DFT results

HfOsBe (P-62m) by r2SCAN => average volume per atom 15.1 Å^3/atom
LaMnSiF (P4/nmm) by r2SCAN+rVV10 => average volume per atom 18.0 Å^3/atom
Sc2ZrCl4 (Cm) by r2SCAN => average volume per atom 24.6 Å^3/atom
AuCdSn3 (R3m) by r2SCAN => average volume per atom 28.6 Å^3/atom
AlSbF6 (R-3) by r2SCAN => average volume per atom 13.5 Å^3/atom
YPd2 (Imma) by r2SCAN => average volume per atom 19.8 Å^3/atom
Cs2AgCrI6 (P-3m1) by r2SCAN+rVV10 => average volume per atom 38.9 Å^3/atom
HfCo5 (P6/mmm) by PBE => average volume per atom 12.8 Å^3/atom
Lu2CuRuO6 (P2_1/c) by r2SCAN => average volume per atom 11.4 Å^3/atom
Mn(OH)Cl (Pmn2_1) by r2SCAN+U+rVV10 => average volume per atom 13.2 Å^3/atom
inverse spinel CoFe2O4 (Imma) by r2SCAN => average volume per atom 10.3 Å^3/atom
Sr3Au8Sn3 (C2/m) by r2SCAN => average volume per atom 23.6 Å^3/atom [observed: Sr3Au8Sn3 (Pnnm): volume = 22.72 Å³/atom (273 K, diffraction)]
FrCuF3 (C2) by r2SCAN => average volume per atom 17.8 Å^3/atom
K3SbSe4 (I-43m) by PBE => average volume per atom 33.9 Å^3/atom [observed: K3SbSe4 (R3c): volume = 31.74 Å³/atom (diffraction)]
CaLa2Os (Pnma) by r2SCAN => average volume per atom 30.7 Å^3/atom
LiAlSiO4 (Imma) by r2SCAN => average volume per atom 8.6 Å^3/atom [observed: LiAlSiO4 (Pna21): volume = 11.54 Å³/atom (diffraction)]
FeVO3 (P63/mmc) by r2SCAN+rVV10 => average volume per atom 10.3 Å^3/atom
Ti2CrIr3Ga3 (P6_3/mcm) by PBE => average volume per atom 14.8 Å^3/atom
Li2SrCa2O4 (R3m) by r2SCAN => average volume per atom 12.7 Å^3/atom
Nd3Ta2N6 (I4/mmm) by PBE => average volume per atom 14.8 Å^3/atom
Cu2CoO3 (Pmmn) by r2SCAN => average volume per atom 10.2 Å^3/atom [observed: volume = 9.98 Å³/atom (diffraction)]
Ba2NiFeO6 (R-3m) by PBE+U => average volume per atom 13.2 Å^3/atom
BHF2 (P41212) by r2SCAN+D4 => average volume per atom 12.5 Å^3/atom
Na2V2As2O (I4/mmm) by r2SCAN => average volume per atom 17.2 Å^3/atom